Computed values

* H–Si(NH)–O–Si(O)–H dimers at +2% strain: Quantum ESPRESSO (PBE, equivalent core) N 1s CLS -1.38 eV, Si 2p XPS shift of the right-hand atom 1.71 eV
* BiBaCsF<sub>6</sub> in P2<sub>1</sub>/m, No. 11: PET-MAD, harmonic (on a structure that the potential relaxed and DFT didn't) wavenumber of the lowest-lying q = 0 optical phonon computed with an ML potential (negative for an unstable mode) 38 cm^-1, ω<sub>max</sub>(Γ) (MLIP, no LO-TO splitting) 444 cm^-1, lowest cell-doubling zone-boundary phonon frequency (MLIP, imaginary modes shown as negative) 9 cm^-1, wavenumber of the largest imaginary mode from a machine-learned force field (written as negative, 0 if absent) 0 cm^-1, phonon ω<sub>max</sub> (MLIP) 457 cm^-1, average phonon frequency from a machine-learning interatomic potential 176 cm^-1
* GaSe (dopant: Cd, doping density: 10^17/cm³, growth: 700 °C at anion share 1): HSE06 defect energies in mass action log10 of the hole concentration in cm⁻³ 15.79, common logarithm of the compensating charge per cubic centimetre 13.85, supersaturation expressed as a chemical potential difference 0.188 eV
* TiSiSe in Pnma, No. 62: r2SCAN+rVV10 theoretical density 5.27 g/cm³, energy relative to the most stable decomposition products 191 meV per atom, E<sub>coh</sub> 4.92 eV atom⁻¹, total density of states (TDOS) at E<sub>F</sub> 0.24 per eV per atom
* Mg2B2O5 in P-1: DD-r2SCANH computed band gap 9.5 eV
* Cu<sub>2</sub>B<sub>3</sub>N<sub>3</sub>I<sub>2</sub> in P321, No. 150: an optimally tuned hybrid with spin-orbit coupling computed band gap 3.8 eV
* 10-micron 4H-BP layer with 3.5E15/cm³ doping: VASP (mBJ) voltage at breakdown 862 V, field giving 10⁴ impact ionizations per electron per centimeter 1.34 MV/cm, electron drift velocity at the breakdown field 0.863 10⁷ cm/s
* RhCoO<sub>3</sub> in Pna2<sub>1</sub>, No. 33, (001) surface plane, non-spin-polarized: r2SCAN (remark: may be polar) surface energy 1.6 J/m2
* As in Si(001) under H at Δμ = −0.3 eV: r2SCAN surface free energy 0.625 J/m2, clearing chemical potential -1.06 eV, distance to the nearest phase boundary 0.14 eV, E<sub>segr</sub> -1.04 eV
* Ti2Ir3Au in P4/nmm: r2SCAN average volume per atom 15 Å³/atom
* Ba<sub>2</sub>H<sub>2</sub>Te in I4/mmm, No. 139: r2SCAN average volume per atom 27 Å³/atom
* Al<sub>10</sub>Ho<sub>3</sub>RbC<sub>10</sub> in P-3m1, No. 164: r2SCAN theoretical density 5.11 g/cm³, energy relative to the most stable decomposition products 46 meV per atom
* NdRh2P2 in P4/nmm: r2SCAN (remark: 4f moments left out) total magnetic moment per atom 0.0 μ_B/atom
* AlCo<sub>2</sub>Ge<sub>2</sub> in P-3m1, No. 164: BEEF-vdW total magnetic moment per atom 0.0 μ_B/atom
* Zn<sub>2</sub>AuRh in I4/mmm, No. 139: r2SCAN ΔH<sub>f</sub> -0.4 eV atom⁻¹
* NbO<sub>2</sub>Br in P2<sub>1</sub>/m, No. 11: HSE06 computed band gap 2.8 eV
* Tc<sub>5</sub>Hf<sub>6</sub>Mg<sub>2</sub>Na<sub>2</sub> in I4/mmm, No. 139: r2SCAN+rVV10, from the elastic constants compressional wave speed in the polycrystal 3.52 km/s, v<sub>t</sub> (polycrystal) 1.95 km/s, Θ<sub>D</sub> (elastic) 222 K
* Ag2CdGeS4 in Pmn21: r2SCAN ΔH<sub>f</sub> -0.4 eV atom⁻¹
* double perovskite TaAlSr<sub>2</sub>O<sub>6</sub>, ion: Cu, by: interstitial, directions: 1: r2SCAN (on a learned potential's structures, which DFT didn't relax again where its forces were small, with any size correction from that potential's own relaxations) migration energy of interstitial copper 1.35 eV
* In2O3: In2O3 with 1 Ga, 1 Sn and 1 H added, and 2 In and 1 O removed, in charge state +2, structure ae9657: our DFT code (PBEsol) energy relative to the starting structure -0.23 eV
* YCl<sub>3</sub> in C2/m, No. 12: r2SCAN+D4 average volume per atom 31 Å³/atom; vs expt.: volume 31.05 Å³/atom (diffraction)
* CaBaLi<sub>2</sub>H<sub>6</sub> in Fm-3m, No. 225: r2SCAN computed band gap 2.4 eV
* Sr<sub>3</sub>BO<sub>3</sub>As in P6<sub>3</sub>/mmc, No. 194: r2SCAN ΔH<sub>f</sub> -2.6 eV atom⁻¹
* W<sub>4</sub>NaP<sub>5</sub> in P6<sub>3</sub>/mmc, No. 194, non-spin-polarized: PBE average volume per atom 16 Å³/atom